Computed values

Ga2SbP (P-4m2)
functional: revPBE+D3(BJ)
remark: doubtful: it includes the strain energy of another functional's geometry
mixing energy relative to GaSb and GaP in the F-43m structure: 63.57 meV atom⁻¹

1T-TiTe2 (P-3m1), P incorporated on the Te sublattice, 1 out of 18
functional: PBE+D3(BJ)
DOS within ~0.4 eV of EF: 0.457 states/eV per atom

In5Mg, (10-10)-oriented film, approximately 10 Å in thickness, {11-20}-oriented in the parent hexagonal frame, cadmium in place of the outermost indium
functional: PBE
vacuum work function: 3.85 eV

GeS2 (P42/nmc)
functional: PBE+D3(BJ)
lattice parameter a: 3.488 Å
cell length c: 10.79 Å
calculated density: 3.461 g/cm3
avg. NN distance rNN: 2.253 Å
mean interlayer distance: 5.393 Å
expt.: a = 3.469, c = 10.975 Å (powder, Rietveld refinement); GeS2 (phase not stated): density 2.94 g/cm³ (287 K)